DFT results

TiSnS2Se2 (P-3m1) / LDA (remark: doubtful: the gap is so narrow that the bands may be crossed or inverted) / calculated electronic band gap: 0.09 eV
OsIn2 (Fddd) / HSE06 / calculated electronic band gap: 0.50 eV
Sc4Se3Te3 (R-3m) / rev-vdW-DF2 / calculated electronic band gap: 0.19 eV
Y2Mn3CoGa4 (P-4m2), with the lattice vectors of Y2Mn3CoSi4 / r2SCAN / average DOS within approximately ±0.2 eV of the Fermi level: 0.544 states/eV per atom / spin polarization near the Fermi level: -23.40 % / largest local magnetic moment (spin contribution): 3.248 Bohr magnetons
CH8AsN3O4 (P21/c), at 4 GPa / PET-MAD-S 1.6+D3(BJ) (machine-learned potential) / volume: 7.9 Å3/atom [experiment: CH8AsN3O4 (P21/c) at ambient pressure: volume 9.58 Å³/atom (295 K, diffraction)]
Nb5Se2 (I4/mmm) / PET-OMAD-S (machine-learned potential) (remark: doubtful: it includes the strain energy of another functional's geometry) / ΔH_f: -0.49 eV per atom
YCu2Sn2 (P4/nmm), -2% biaxial strain in the (001) plane / r2SCAN / volume: 19.9 Å3/atom
CsCuF6 (R-3) / PET-MAD-S 1.6 (machine-learned potential) (remark: without LO-TO splitting) / highest-frequency Γ mode without LO–TO splitting: 674 cm^-1
Zr3Ir (Pm-3n) / PBEsol / average DOS within approximately ±0.2 eV of the Fermi level: 1.239 states/eV per atom
Fe2PtNiN (P4/mmm), under an applied pressure of 10 GPa / r2SCAN / C13: 189.8 GPa / C33: 465.9 GPa / C44: 101.9 GPa / largest local magnetic moment (spin contribution): 2.803 Bohr magnetons / isotropic Poisson ratio (VRH): 0.349 / polycrystalline longitudinal sound velocity: 5.780 km s⁻¹
YGe2 (I41/amd) / GAM / ΔH_f: -0.23 eV per atom
Co2AuSn4 (R-3m), under an applied pressure of 2.5 GPa / r2SCAN / volumetric strain: -2.087 %